Simulation summary

LDA run on AuIn (space group I4_1/amd, no. 141) finished: heat of formation = -0.11 eV per atom; vs lab value: AuIn (phase not stated): formation enthalpy = -10.8 kcal/mol (298.15 K)
HSE run on CuTi2SbP2 (space group Pmm2, no. 25) finished: electronic density of states near the Fermi level (within about 0.4 eV) = 0.379 states/eV per atom, mixing energy relative to CuTi2Sb3 and CuTi2P3 in the P-4m2 structure = 98.23 meV atom⁻¹
GGA-PBEsol run on MgAlInS4 (space group P222) finished: bulk modulus B = 42 GPa
PET-OMat-S (machine-learned potential) run on Mg3HgS2Te2 (space group P3m1, no. 156) (remark: without LO-TO splitting) finished: ω_max(Γ) = 344 cm^-1
rigid-ion Morse (force field) run on quicklime, uniaxial strain ε = -3% along [110] finished: mean atomic volume = 13.4 Å3/atom; vs lab value: unstrained CaO (Fm-3m): volume = 13.91 Å³/atom (diffraction)
LDA (VWN) run on HfMoS3Te (space group P3m1), at 2 GPa finished: electronic density of states near the Fermi level (within about 0.2 eV) = 0.640 states/eV per atom
TPSS run on zinc germanate (space group Cmmm, no. 65) finished: mean atomic volume = 10.7 Å3/atom; vs lab value: Zn2GeO4 (R-3): volume = 13.41 Å³/atom (diffraction)
GW (G0W0 from PBE) run on AuC2N3 (space group Cmcm), +2.4% biaxial strain in the (001) plane finished: computed minimum direct energy gap = 4.343 eV
MACE-MPA-0 (machine-learned potential) run on MgZrRu4 (space group F-43m) finished: lowest optical phonon frequency at Γ (imaginary shown as negative) = -61.93 cm^-1
LDA run on CdHgZn2S4 (space group Cm), at 4 GPa finished: mean atomic volume = 20.4 Å3/atom
PET-OMat-S (machine-learned potential) run on germania (space group I4_1/amd, no. 141) finished: mean atomic volume = 10.8 Å3/atom; vs lab value: GeO2 (P42/mnm): volume = 9.21 Å³/atom (diffraction)
sX-LDA run on ZrSn3Te8 (space group R-3m, no. 166) finished: computed E_gap = 0.00 eV
r²SCAN run on InAl5N4As2 (space group R3, no. 146), (0001) in-plane biaxial strain of +2.4% finished: static relative permittivity = 13.1
PET-MAD-S 1.6 (machine-learned potential) run on SnZnS2 (space group P-3m1, no. 164) finished: heat of formation = -0.48 eV per atom
r2SCAN+D3(BJ) run on tantalum diselenide (space group P-6m2, no. 187), (0001) in-plane biaxial strain of -3% finished: computed E_gap = 0.00 eV; vs lab value: unstrained TaSe2 (2H, P63/mmc): band gap = 0 eV (a metal, no gap)
LDA run on InGaPAs (space group Pmm2, no. 25), uniaxial strain ε = -2.4% along [001] finished: mean atomic volume = 23.3 Å3/atom
MS0 run on Na2AcYTe4 (space group P2/m, no. 10) finished: hole effective mass (harmonic mean over directions) = 0.452 mₑ
HSE run on YbCu2Si2 (space group I4/mmm, no. 139) finished: heat of formation = -0.41 eV per atom
PET-OMat-S+D3(BJ) (machine-learned potential) run on Lu4N2O3 (space group C2/m) finished: lowest optical phonon frequency at Γ (imaginary shown as negative) = 75.74 cm^-1, average lattice thermal conductivity at 300 K = 7.647 W/m-K, mean κ_lat of the monoisotopic crystal at T = 300 K = 7.650 W/m-K
HSE12s run on 4H-silicon carbide, 10 GPa finished: computed minimum direct energy gap = 4.480 eV; vs lab value: SiC (3C, F-43m) at ambient pressure: smallest direct gap = 6.0 eV (298 K)
GGA-PBEsol run on Mo7Al (space group Cmmm, no. 65) (remark: without LO-TO splitting) finished: ω_max(Γ) = 361 cm^-1
r²SCAN run on HfNbC (space group R3m, no. 160), at the lattice parameters of TiNbC finished: resistivity–mean free path product in the basal plane = 11.06 10⁻¹⁶ Ω m², ρ × λ parallel to the c axis = 8.180 10⁻¹⁶ Ω m²
rVV10 run on WTiMo2Te8 (space group Pmm2, no. 25), 2 GPa finished: mean atomic volume = 25.7 Å3/atom
HSE run on Fr2CaH4 (space group I4/mmm, no. 139) (remark: doubtful: it includes the strain energy of another functional's geometry) finished: heat of formation = -0.33 eV per atom